{"compound": "TiCuGdLaO6", "space_group": "P2_1/m", "method": "HSE06, on the structure from r2SCAN+U, of the electrons alone, at long wavelengths", "birefringence magnitude": 0.080, "refractive index": 2.207}
{"compound": "3C-silicon carbide", "measured": "refractive index = 2.63 (3C (β), at 671 nm, approximate); SiC (6-layer polytype, P63mc): size of the birefringence = 0.043 (at 589 nm, Thibault's sodium-light value)", "method": "r2SCAN, of the electrons alone, at long wavelengths", "birefringence magnitude": 0.000, "refractive index": 2.554}